| compound | symmetry | case | expt. | method | remark | result |
|---|---|---|---|---|---|---|
| Ti3O4 | P42/mnm | - | - | r2SCAN+U | - | volume per atom 10.7 Å^3/atom |
| orthorhombic Y2Fe2Al | Immm | - | - | r2SCAN | - | calculated bandgap energy 0.00 eV |
| Rh2O3 | R-3c | - | - | HSE06 under pressure (with r2SCAN's cells and pressures) | - | HSE06 minimum direct gap deformation potential dE_g^dir/d ln V -1.83 eV |
| orthorhombic KFeO2 | Pbca | - | - | r2SCAN | - | calculated bandgap energy 2.77 eV |
| rhombohedral La2PtSe | R-3m | - | - | a learned potential, on a structure that the potential relaxed and DFT didn't | - | mean atomic volume of the structure optimised with a machine-learned potential and not with DFT 27.79 Å^3/atom; ΔE_f with both energy and relaxation from an ML potential instead of DFT -1.603 eV per atom; ML-potential decomposition energy (negative if stable, structure relaxed by the potential and not by DFT) 74 meV atom⁻¹ |
| rhombohedral Mg14AlCr3O6(CO3)14 | R3 | - | - | r2SCAN | - | volume per atom 9.4 Å^3/atom |
| RuO2 | P42/mnm | - | volume = 10.45 Å³/atom (diffraction) | PBEsol | - | volume per atom 10.3 Å^3/atom |
| monoclinic InZr2SiN5 | P2_1/c | - | - | r2SCAN | - | calculated bandgap energy 2.07 eV |
| Ni4RhIn | P3m1 | double counting: fixed, bands: r2scan, kelvin: 600 | - | r2SCAN+DMFT at 600 K with a fixed double counting, paramagnetic | - | DMFT-calculated electronic gap of the paramagnet 0.0 eV; largest screened local moment along one axis from paramagnetic DMFT 0.23 Bohr magnetons; largest unscreened (instantaneous) local moment along one axis within DMFT 1.17 Bohr magnetons |
| tetragonal MnO2 | I4/m | (310) surface plane | - | r2SCAN+U | may be polar | specific surface energy 1.20 J m-2 |
| hexagonal Mg2FeO3(OH)2 | P6_3/mmc | - | - | HSE06 | - | calculated lowest direct bandgap 2.38 eV |
| orthorhombic V2HF3 | Amm2 | - | - | r2SCAN | - | magnetization M 0.00 μB per atom |